Simulation summary

HSE06 hybrid DFT run on Rb₂Ag₂SeTe [P6̄m2, No. 187], Cu-for-Ag substitution (CuAg) (next to 3 Te), site fraction 1/8 (remark: doubtful: it includes the strain energy of another functional's geometry) finished: substitution energy = -0.03 eV
DFT (PBEsol) run on InAlB₂N₄ [Pmm2, No. 25], neutral B vacancy defect (VB), 32 atoms per supercell, pure elements as reference (remark: doubtful) finished: ΔEf = 5.10 eV
r²SCAN+rVV10 run on Sc₂Pd₄ZnIn [R3̄m, No. 166], (101̄0) surface, 6.5 Å thin film finished: density of states N(E) averaged over approximately EF ± 0.2 eV = 0.507 states/eV per atom
r2SCAN meta-GGA run on Hf2WTiO8 [Imm2] finished: ΔHf = -3.15 eV/atom
HSE06 hybrid DFT run on Zr₇C₂N₅ [P1̄, No. 2], neutral H at an interstitial site (Hᵢ), supercell size: 28 atoms finished: density of states N(E) averaged over approximately EF ± 0.4 eV = 0.246 states/eV per atom
HSE06 hybrid DFT run on AgCrTe₂ [R3̄m, No. 166], (112̄0) surface, 7.9 Å thin film finished: magnetic moment per atom = 0.75 μB per atom
optB88-vdW run on ordered W₀.₅Mo₀.₅S₂ [Cmm2, No. 35] finished: calculated electronic band gap = 0.96 eV; vs experiment: W0.5Mo0.5S2 (alloy, P63/mmc): band gap = 1.4 eV (photoluminescence at ambient conditions)
SCAN+rVV10 run on CaLa₂O₂ [I4/mmm, No. 139], (101) surface, 12.0 Å thin film (remark: doubtful: it includes the strain energy of another functional's geometry) finished: surface formation energy = 0.70 J m-2
HSE06 hybrid DFT run on NiAuSn₄ [P2₁/c, No. 14] finished: calculated electronic band gap = 0.00 eV
DFT (PBEsol) run on TaTi₂Mo₅ [Fmmm, No. 69] finished: volume per atom = 15.5 Å³ per atom
r²SCAN+rVV10 run on MnGeCl4 [C2/m], neutral Cl-on-Ge antisite, 36-atom cell finished: net spin magnetic moment per cell = 29 Bohr magnetons, largest atomic spin magnetic moment = 4.536 Bohr magnetons
HSE06 hybrid DFT run on Ru, Ag substitutional (AgRu), 2.78% Ag doping finished: density of states N(E) averaged over approximately EF ± 0.4 eV = 0.602 states/eV per atom
HSE12 run on Mg₃PdGa₂Al₃ [P31m, No. 157], neutral Ga vacancy defect (VGa), supercell size: 27 atoms finished: density of states N(E) averaged over approximately EF ± 0.4 eV = 0.271 states/eV per atom
r²SCAN+rVV10 run on Pd₄Ag₅Sn₃ [P3m1, No. 156], Bi-for-Sn substitution (BiSn) (next to 6 Ag and 6 Sn), site fraction 1/12 finished: density of states N(E) averaged over approximately EF ± 0.4 eV = 0.329 states/eV per atom
DFT (PBEsol) run on SrYIr₄ [F4̄3m, No. 216], neutral Ir-on-Y antisite (IrY), supercell size: 24 atoms finished: density of states N(E) averaged over approximately EF ± 0.4 eV = 0.880 states/eV per atom
DFT-LDA run on LaV2Si2C [P4/mmm], Al substituting for Si, 1 in 8 finished: density of states N(E) averaged over approximately EF ± 0.4 eV = 0.644 states/eV per atom
r2SCAN meta-GGA run on Ti₂NbTa₂C₅ [R3̄m, No. 166], neutral Ta vacancy defect (VTa), supercell size: 40 atoms finished: mean radial shift ⟨Δr⟩ of the defect's first neighbours (negative if inward) = 0.059 angstrom, maximum host-atom displacement Δr_max = 0.075 angstrom
DFT (PBEsol) run on Ti₃TaC₂ [R3̄m, No. 166], neutral Xe at an interstitial site (Xeᵢ), 24 atoms per supercell, pure elements as reference finished: ΔEf = 8.50 eV
DFT-LDA run on orthorhombic NiSe₂ (remark: doubtful: it includes the strain energy of another functional's geometry) finished: ΔHf = -0.30 eV/atom; vs experiment: NiSe2 (Pa-3): formation enthalpy = -26 kcal/mol (298 K)
r2SCAN meta-GGA run on Sc₃Rh₂Ag [P4/mmm, No. 123], (110) surface, 6.8 Å thin film finished: surface formation energy = 1.47 J m-2
r2SCAN meta-GGA run on θ-Al₂Cu, Ni-for-Al substitution (NiAl), 6.25% Ni doping finished: unit cell dimension a = 6.018 angstrom, cell length c = 4.679 angstrom, doped-site bond distance d_avg, averaged over the 15 nearest neighbours = 2.857 angstrom, ΔV_atom/V_atom = -1.915 %
EAM (force field) run on Co₂Pt₃ [Fmmm, No. 69] finished: bulk modulus B = 248 GPa
DFT (PBEsol) run on LiZrRhSn [F4̄3m, No. 216], (110) surface, 4.5 Å thin film finished: CBM depth below vacuum = 3.17 eV
vdW-DF2 run on Au6Sn2Bi [C2/c], (001) surface, 14.0 Å film (remark: doubtful: it includes the strain energy of another functional's geometry) finished: surface formation energy = 0.22 J m-2